[PBEsol] HfZr2NbO8 (Pmm2), +2% biaxial strain in the (001) plane: unit-cell edge length a = 3.635 Å, b lattice parameter = 3.636 Å, unit cell dimension c = 10.13 Å, crystal density = 7.217 g cm⁻³, nearest-neighbor distance averaged over all atoms = 2.081 Å, shortest Hf–neighbor distance in the first coordination shell = 2.081 Å
[MACE-MPA-0 (machine-learned potential)] Zr3C2 (P6_3/mmc): elastic constant C11 = 326.1 GPa, elastic constant C12 = 89.90 GPa, elastic constant C13 = 60.14 GPa, elastic constant C33 = 248.7 GPa, elastic constant C44 = -59.35 GPa
[PBE] Ba2Mn2OSe2F2 (I4/mmm), no spin: ΔE vs. FM start = 1635 meV per Mn atom
[LDA] cubic boron nitride: formation energy = -1.6 eV/atom; vs lab value: formation enthalpy = -266.9 kJ/mol (powder, 298.15 K, fluorine bomb calorimetry)